crystal  symmetry  system  measured  method  average volume per atom [Å^3/atom]
PbO  Imm2  +1.6% biaxial strain in the (001) plane  unstrained PbO (P4/nmm): volume 19.63 Å³/atom (78 K, diffraction)  MACE-MPA-0 (machine-learned potential)  22.9
Hf3Zn2Ga  P4/mmm  -  -  LAK  18.6